{"compound": "cubic perovskite LaInO3", "experiment": "LaInO3 (Pnma): volume 13.97 Å³/atom (295 K, diffraction)", "method": "PBEsol+D3", "volume [Å³/atom]": 13.8}
{"compound": "ordered Cs0.5Na1.5S", "space_group": "P-4m2, #115", "method": "HSE06", "volume [Å³/atom]": 29.3}
{"compound": "ZnGaSnAs3", "space_group": "Imm2, #44", "method": "HSE06", "volume [Å³/atom]": 24.7}
{"compound": "Sr2HfPtO6", "space_group": "Fm-3m", "system": "at 10 GPa", "method": "HSE06", "volume [Å³/atom]": 12.3}